Computed values

* B3As2Sb [Imm2], with the lattice vectors of B3P2Sb: HSE06@PBE calculated smallest valence-to-conduction band gap at the same k-point 1.938 eV
* B2 TiCo [Pm-3m]: LDA (remark: doubtful) enthalpy of formation -0.43 eV atom⁻¹; vs experimental value: formation enthalpy -82.6 kJ/mol (298 K, direct synthesis calorimetry)
* Li4GeCO6 [C2], pressure: 8 GPa: mBJ electron band mass 2.06 m_0
* WMoSTe2Se [Pmn2_1], (010) in-plane biaxial strain of +1.2%: PBE+D3(BJ) cell volume per atom 21.7 Å3/atom